Simulation summary

L12 VRh3, (001) biaxial strain, ε = +0.8%
functional: r²SCAN
volume: 13.6 Å³ per atom
measured: unstrained VRh3 (Pm-3m): volume 13.55 Å³/atom (diffraction)

orthorhombic SrAuIn [Pnma, #62]
functional: HSE06
density of states within about 0.4 eV of the Fermi level: 0.387 states/eV per atom

tetragonal AuInSn4 [I-4m2, #119], lattice fixed to that of AuAgSn4
functional: r²SCAN
density of states within about 0.2 eV of the Fermi level: 0.503 states/eV per atom

trigonal W2ReS4Te2 [P3m1, #156]
functional: rev-vdW-DF2
density of states within about 0.2 eV of the Fermi level: 0.248 states/eV per atom